Calculated properties

compound & symmetry & system & lab value & theory & volume per atom [Å³ per atom] \\
\hline
HgF$_{2}$·H$_{2}$O & Pcca, #54 & - & - & r2SCAN+rVV10 & 10 \\
Al$_{2}$NiBe$_{2}$GeO$_{8}$ & P2$_{1}$/m, #11 & - & - & r2SCAN+U & 9 \\
GaRu$_{2}$Ge & Fm$\bar{3}$m, #225 & - & - & r2SCAN & 13 \\
mercury(II) orthoborate & R$\bar{3}$c, #167 & - & volume 13.55 Å³/atom (293 K, diffraction) & r2SCAN & 14 \\
Ge9Se16F4 & P1 & - & - & r2SCAN+rVV10 & 26 \\
Zn$_{2}$Pt$_{5}$Mg$_{6}$ & Fd$\bar{3}$m, #227 & no spin & - & r2SCAN & 16 \\
Cu3TaTe4 & P-43m & - & - & r2SCAN+rVV10 & 26 \\
In$_{2}$VO$_{8}$As & Pmc2$_{1}$, #26 & - & - & r2SCAN & 14 \\